First-principles data

With HSE06+D3, we obtain for MgS2C2O6F6 [R-3, #148] a computed smallest direct gap of 9.075 eV.
Calculations on a film, in (010) orientation, of K2NaGaAs2 (about 7 Å thick, with Rb for the outermost K) with HISS yield a computed smallest direct gap of 1.191 eV.
Calculations on the (10-10) surface of Ca2H3Br [P-3m1, #164] (10.0 Å film) with HSE06 hybrid DFT yield a computed smallest direct gap of 2.659 eV.
With HLE17, we obtain for the (010) surface of cadmium(II) telluride [Pbca, #61] (9.2 Å film) a computed smallest direct gap of 2.173 eV. When bulk CdTe (F-43m) is measured, the band gap is 1.47 eV (direct).
Calculations on the (100) surface of Ca3HfZr2N6 [C2/m, #12] (7.0 Å film) with r2SCAN meta-GGA yield a computed smallest direct gap of 1.142 eV.
With HISS, we obtain for the (11-20) surface of SrMg2As2 [P-3m1] (17.6 Å film) a computed smallest direct gap of 2.256 eV.
Calculations on the (11-20) surface of RbKZn2P2 [P-3m1, #164] (8.1 Å film) with HSE12 yield a computed smallest direct gap of 2.276 eV.
With HSE06 hybrid DFT, we obtain for CsLiCu2Br4 [I222, #23] a computed smallest direct gap of 4.278 eV.
With r2SCAN+rVV10, we obtain for Sn3S3Se2Te [Cm, #8] a computed smallest direct gap of 0.408 eV.
With r2SCAN meta-GGA, we obtain for the (11-20) surface of SrAuAs [P63/mmc, #194] (8.9 Å film) a computed smallest direct gap of 0.622 eV.
With DFT (PBEsol), we obtain for MgY2HfO6 [P21/c, #14] a computed smallest direct gap of 4.969 eV.
With HSE06 hybrid DFT, we obtain for the (001) surface of MgH2OCl2 [Pnma, #62] (11.3 Å film) a computed smallest direct gap of 3.745 eV.
With SG4, we obtain for the (11-20) surface of Ba2Ag2AsSb [P-6m2, #187] (4.7 Å film) a computed smallest direct gap of 0.895 eV.
Calculations on scheelite-type CsTcO4 [I41/a] with r2SCAN meta-GGA yield a computed smallest direct gap of 4.071 eV.
With DFT (PBEsol), we obtain for the (100) surface of K2NaScF6 [I4/m, #87] (11.9 Å film) a computed smallest direct gap of 5.084 eV.
With HISS, we obtain for orthorhombic-I ZrO2 [Pbca] a computed smallest direct gap of 6.437 eV. In the lab, ZrO2 (monoclinic, P21/c) shows a smallest direct gap of 5.3 eV (electron energy loss spectroscopy).